| formula | space group | case | theory | remark | result | measured |
|---|---|---|---|---|---|---|
| GeBi2SeTe3 | R3m | +3.6% biaxial strain in the (11-20) plane | DFT (LDA) | - | strain-induced change in total energy 17.69 meV/atom; mean in-plane stress σ_∥ (positive = tensile) 2.425 GPa | - |
| CuIn2AsSe2 | I-4m2, tetragonal | biaxially strained by -1.5% in the (001) plane | PBEsol+SOC | - | strain-induced change in total energy 2.472 meV/atom; mean in-plane stress σ_∥ (positive = tensile) -1.053 GPa | - |
| V2HfWS8 (vanadium hafnium tungsten sulfide) | Pmm2, orthorhombic | - | HISS | - | largest single-site spin moment (m_max) 1.335 μ_B | - |
| Ti2C | P-3m1 | - | AM05 | - | density of states within about 0.2 eV of the Fermi energy 0.745 states/eV per atom | - |
| W2B | I4/mcm | - | DFT (LDA) | - | density of states within about 0.2 eV of the Fermi energy 0.568 states/eV per atom | - |
| Ni-Pt-Pd-Bi compound NiPtPd8Bi2 | C2/m, monoclinic | - | DFT (r2SCAN) | - | average volume per atom 16.1 A^3/atom | - |
| BaCu2AlS4 | I-42m | - | DFT (LDA) | - | density of states within about 0.2 eV of the Fermi energy 0.487 states/eV per atom | - |
| ThNBr | P4/nmm, tetragonal | biaxially strained by -1.5% in the (001) plane | hybrid DFT (HSE06) | doubtful: it relaxed to a cell whose proportions differ from the given one's by over 8% | lowest q = 0 optical phonon frequency ν_opt (minus sign if imaginary) 66.28 1/cm | - |
| InGaS3 (indium gallium sulfide) | P63/mmc, hexagonal | - | hybrid DFT (HSE06) | - | computed smallest direct gap 0.873 eV | InGaS3 (P61): band gap = 2.73 eV (imaging spectroscopic ellipsometry) |
| Ga6P2As3Sb | P-4m2, tetragonal | biaxially strained by +2% in the (001) plane | hybrid DFT (HSE06) | - | computed smallest direct gap 1.154 eV; strain-induced change in total energy 6.874 meV/atom; mean in-plane stress σ_∥ (positive = tensile) 2.341 GPa | - |
| HgSe (mercury selenide) | Pnma, orthorhombic | biaxially strained by -1.5% in the (100) plane | r²SCAN+D3(BJ) | - | average volume per atom 27.3 A^3/atom | unstrained HgSe (F-43m): volume = 28.15 Å³/atom (diffraction) |
| CdHfO3 | R-3 | +1.6% biaxial strain in the (10-10) plane | DFT (r2SCAN) | without LO-TO splitting | ω_max(Γ) 645 1/cm | - |
| Zn4InGaO7 (zinc indium gallium oxide) | P63/mmc, hexagonal | uniaxially strained by +1% along [1-100] | RS-DDH | - | computed smallest direct gap 3.389 eV | - |
| InGa5AlP7 (indium gallium aluminum phosphide) | R3m, rhombohedral | - | DFT (PBEsol) | - | VRH shear modulus G 47.37 GPa; Hill Young's modulus E_H 119.1 GPa; c11 152.6 GPa; c12 49.51 GPa; c13 41.04 GPa | - |
| Mg3RhCd2 | P4/mmm | - | hybrid DFT (HSE06) | - | density of states within about 0.2 eV of the Fermi energy 0.217 states/eV per atom | - |
| RbMoTeO6 | P312, trigonal | uniaxially strained by +0.5% along [0001] | OFR2 | - | density of states within about 0.2 eV of the Fermi energy 0.197 states/eV per atom | - |
| B4P3N | Imm2 | +3% biaxial strain in the (010) plane, other dimensions held | hybrid DFT (HSE06) | - | computed electronic band gap 0.88 eV | - |
| Rb6OTe2 | P-3m1 | - | hybrid DFT (HSE06) | - | computed electronic band gap 2.45 eV | - |
| cristobalite-type BPO4 | I-4 | at 8 GPa | PET-OMAD-S (machine-learned potential) | - | bulk modulus B_0 88 GPa | BPO4 (I-4): bulk modulus = 56 GPa (powder, high-pressure X-ray diffraction) |
| Nb3W5 | Im-3m | - | DFT (r2SCAN) | - | lattice constant a 6.423 Å; volumetric mass density 15.02 g/cc; mean distance to the closest neighbouring atom 2.781 Å | - |
| ScInZr2N4 (scandium indium zirconium nitride) | Cmmm, orthorhombic | - | DFT (PBEsol) | - | formation energy from the elements -1.35 eV per atom | - |
| Y6InBiO2 (yttrium indium bismuth oxide) | Fm-3m, cubic | uniaxially strained by +1% along [110] | DFT (r2SCAN) | - | density of states within about 0.2 eV of the Fermi energy 0.892 states/eV per atom; strain-induced change in total energy 0.505 meV/atom; uniaxial stress (tension positive) 0.714 GPa | - |
| Mn2FePd | Pmm2 | at 4 GPa | DFT (r2SCAN) | doubtful: the cells may be in different spin or electronic states, so their differences needn't come from the stated change | average volume per atom 14.1 A^3/atom | - |
| Pt-Ni compound PtNi2 | Cmcm, orthorhombic | - | rev-vdW-DF2 | - | magnetization M 0.57 Bohr magnetons per atom | - |
| wurtzite MgSe | P63mc, hexagonal | biaxially strained by -1.2% in the (10-10) plane | RS-DDH | - | computed smallest direct gap 4.117 eV | unstrained MgSe (zinc blende, F-43m): band gap = 4.05 eV (300 K) |
| Al-Co compound Al3Co2 | P-3m1, trigonal | - | TM | - | density of states within about 0.2 eV of the Fermi energy 0.789 states/eV per atom | - |
| GaAlTeS | P3m1 | - | rev-vdW-DF2 | - | VRH shear modulus G 15.72 GPa; Hill Young's modulus E_H 39.62 GPa; c11 85.30 GPa; c12 21.53 GPa; c13 11.70 GPa | - |
| PdNiGe (palladium nickel germanide) | P4/nmm, tetragonal | uniaxially strained by +1% along [001] | rMS-RPBEl | - | density of states within about 0.2 eV of the Fermi energy 0.176 states/eV per atom; strain-induced change in total energy 0.913 meV/atom; uniaxial stress (tension positive) 1.871 GPa | - |
| BeCdZn2Te4 | Cm | - | DFT (r2SCAN) | - | average volume per atom 28.6 A^3/atom | - |
| Cu-Zn-Ga compound CuZn2Ga | P4/mmm, tetragonal | - | vdW-DF3-opt1 | - | density of states within about 0.2 eV of the Fermi energy 0.298 states/eV per atom | - |
| ZnHfO3 | R-3 | - | N12-SX | - | computed electronic band gap 5.95 eV | - |
| pyrite-type SiN2 | - | - | DFT (LDA) | - | average volume per atom 7.2 A^3/atom | - |